Compound & Space group & experiment & Method & Volume [Å³ per atom] \\
\hline
rhombohedral Sm$_2$O$_3$ (samarium sesquioxide) & R$\bar{3}$c & Sm2O3 (C2/m): volume = 14.97 Å³/atom (diffraction) & r2SCAN & 15.9 \\
monoclinic CrV$_2$O$_7$ & C2 & - & r2SCAN+U & 12.7 \\
rhombohedral Ni$_3$SeS & R3 & - & PBE & 14.3 \\
TlCrCl3 & Cmcm & - & PBE & 27.7 \\
rhombohedral RaVF$_6$ & R$\bar{3}$m & - & r2SCAN+U & 14.9 \\
monoclinic Co$_3$Si$_4$O$_{12}$ & C2/m & - & r2SCAN & 11.5 \\
orthorhombic Li$_2$ZnO$_2$ & Pbcn & - & r2SCAN & 9.5 \\
TlCaI3 & R3c & - & vdW-DF-cx & 42.0 \\
rhombohedral Ag$_2$Sr$_9$As$_2$S$_7$ & R$\bar{3}$m & - & PBE & 27.4 \\
hexagonal Rb$_3$Mo$_2$Br$_9$ & P6$_3$/mmc & volume = 31.38 Å³/atom (diffraction) & r2SCAN+rVV10 & 31.0 \\
monoclinic LiCaRh$_2$In$_2$ & P2$_1$/m & - & r2SCAN & 20.1 \\
CuCo4FeS6 & C222 & - & r2SCAN & 17.9 \\
orthorhombic Y$_2$AlGe$_2$ & Immm & - & LDA & 20.2 \\
CrTiF5 & C2/m & - & PBE & 15.0 \\
BaZnO2 & P3221 & volume = 17.00 Å³/atom (diffraction) & HSE06 & 16.8 \\
orthorhombic InOF (indium oxide fluoride) & Cmmm & InOF (Fddd): volume = 12.48 Å³/atom (diffraction) & r2SCAN & 13.7 \\
rhombohedral LiMgF$_3$ & R3c & - & r2SCAN0 & 9.7 \\
orthorhombic K$_2$PtP$_2$ & Cmcm & - & PBE & 27.3 \\
cubic RbCoH$_3$ & Pm$\bar{3}$m & - & r2SCAN & 10.8 \\
NaGaSn2 & C2221 & - & r2SCAN & 26.9 \\
CsZrCl3 & P-6m2 & - & r2SCAN & 29.6 \\
monoclinic PbMnSi$_2$O$_6$ & C2 & - & r2SCAN+U & 13.4 \\
tetragonal NaAlS$_2$ & I4/mcm & - & r2SCAN+rVV10 & 19.5 \\
trigonal K$_2$OsF$_6$ & P$\bar{3}$m1 & - & r2SCAN+rVV10 & 14.3 \\